Calculations on hexagonal GdRh6Si4 [P-6m2, No. 187] with PBE+U yield a largest local magnetic moment (spin contribution) of 6.890 Bohr magnetons.
Calculations on hexagonal Nb2Rh9V [P63/mmc, No. 194] with PBE yield a largest local magnetic moment (spin contribution) of 0.000 Bohr magnetons.
Calculations on tetragonal Fe2Ni3Zn [P4/mmm, No. 123] with PBEsol yield a largest local magnetic moment (spin contribution) of 2.606 Bohr magnetons.
With PBE, we obtain for orthorhombic As4TiV [Pnnm, No. 58] a largest local magnetic moment (spin contribution) of 0.090 Bohr magnetons.
With r2SCAN, we obtain for orthorhombic NaNiO6Ti2 [C222, No. 21] a largest local magnetic moment (spin contribution) of 1.980 Bohr magnetons.
Calculations on tetragonal Cu2NNi2 [P4/mmm, No. 123] (+0.8% [110] uniaxial strain) with r²SCAN+rVV10 yield a largest local magnetic moment (spin contribution) of 0.533 Bohr magnetons.
Calculations on rhombohedral Fe3GaO6 [R3, No. 146] (fixed InFe3O6 cell) with revPBE yield a largest local magnetic moment (spin contribution) of 3.764 Bohr magnetons.
Calculations on monoclinic Cs6Ni2O5 [C2/m, No. 12] with PBE+U yield a largest local magnetic moment (spin contribution) of 1.600 Bohr magnetons.
With r²SCAN0, we obtain for orthorhombic MnSe [Cmc21, No. 36] a largest local magnetic moment (spin contribution) of 4.464 Bohr magnetons.
With r2SCAN, we obtain for rutile F2Fe [P42/mnm, No. 136] a largest local magnetic moment (spin contribution) of 3.409 Bohr magnetons. Experiment gives it an ordered moment of 4 μB (for Fe, 23 K).
Calculations on monoclinic Na2NiO4Ti [P2/m, No. 10] ((100)-plane biaxial strain: -0.75%) with PBEsol+U yield a largest local magnetic moment (spin contribution) of 1.738 Bohr magnetons.
With revTPSS, we obtain for rhombohedral CuF4In [R-3m, No. 166] a largest local magnetic moment (spin contribution) of 0.152 Bohr magnetons.
Calculations on hexagonal AgGdPb [P63/mmc, No. 194] with PBE yield a largest local magnetic moment (spin contribution) of 6.850 Bohr magnetons.
Calculations on cubic Ag4F7Fe [F-43m, No. 216] with r2SCAN yield a largest local magnetic moment (spin contribution) of 4.240 Bohr magnetons.
Calculations on monoclinic AgGdSi2 [C2/m, No. 12] with PBE+U yield a largest local magnetic moment (spin contribution) of 6.930 Bohr magnetons.
Calculations on orthorhombic LiMnO4P [Fdd2, No. 43] with mBJ (remark: not the ground state) yield a largest local magnetic moment (spin contribution) of 4.657 Bohr magnetons. When LiMnO4P (Pnma) is measured, the ordered moment is 4.29 μB (for Mn).
Calculations on orthorhombic GdHgPt [Pnma, No. 62] with PBE+U yield a largest local magnetic moment (spin contribution) of 6.930 Bohr magnetons.
Calculations on orthorhombic Co6O13Sr4 [Fmm2, No. 42] with r2SCAN yield a largest local magnetic moment (spin contribution) of 2.850 Bohr magnetons.
Calculations on a sheet of InCr3O4Cl4 (-1.5% biaxial strain in its plane) with PBE yield a largest local magnetic moment (spin contribution) of 3.082 Bohr magnetons.
Calculations on Ca2GdCo6Zn9 [P6/mmm] with PBE+U yield a largest local magnetic moment (spin contribution) of 6.950 Bohr magnetons.
With r2SCAN, we obtain for orthorhombic MnS2 [Pnnm, No. 58] ((001)-plane biaxial strain: +4.5%) a largest local magnetic moment (spin contribution) of 3.069 Bohr magnetons. Experimentally, unstrained MnS2 (Pa-3) has an ordered moment of 5 μB (for Mn, 4.2 K).
With HSE06, we obtain for CoMnV2O7 [C2] a largest local magnetic moment (spin contribution) of 4.415 Bohr magnetons.
With PBE+U, we obtain for Tl2Mn2O3 [P43212] a largest local magnetic moment (spin contribution) of 4.510 Bohr magnetons.
Calculations on Sr3InCrO6 [R-3c] with PBE+U yield a largest local magnetic moment (spin contribution) of 2.920 Bohr magnetons.
Calculations on rhombohedral EuSi8Sr3 [R32, No. 155] with PBE yield a largest local magnetic moment (spin contribution) of 6.781 Bohr magnetons.
Calculations on Sr2FeO3F [P4/nmm] (+0.5% biaxial strain in the (001) plane) with PBE yield a largest local magnetic moment (spin contribution) of 3.503 Bohr magnetons and a mean in-plane stress σ∥ (positive = tensile) of 0.958 GPa.
With r2SCAN, we obtain for orthorhombic MgNaO4V [Cmcm, No. 63] a largest local magnetic moment (spin contribution) of 0.000 Bohr magnetons.
With mBJ, we obtain for grattarolaite (Fe3O7P) ((0001)-plane biaxial strain: -2.4%) (remark: not the ground state) a largest local magnetic moment (spin contribution) of 4.187 Bohr magnetons. In the lab, unstrained Fe3O7P (rhombohedral, non-centrosymmetric, R3m) shows an ordered moment of 4.3 μB (powder, for Fe).
Calculations on rhombohedral NiO [R-3m, No. 166] with LDA+U yield a largest local magnetic moment (spin contribution) of 1.609 Bohr magnetons. As measured, it has an ordered moment of 1.94 μB (for Ni, 2 K, neutron powder diffraction).
With TASK, we obtain for rhombohedral NiPSe3 [R3, No. 146] (+1.5% (0001) biaxial strain, out-of-plane dimension fixed) a largest local magnetic moment (spin contribution) of 1.406 Bohr magnetons.
With rSCAN, we obtain for tetragonal Ba2O6RuTi [P4/mmm, No. 123] ((100)-plane biaxial strain: +0.5%) (remark: doubtful) a largest local magnetic moment (spin contribution) of 0.042 Bohr magnetons.
With r2SCAN, we obtain for monoclinic AgNa3NiO3 [Cc, No. 9] a largest local magnetic moment (spin contribution) of 1.460 Bohr magnetons.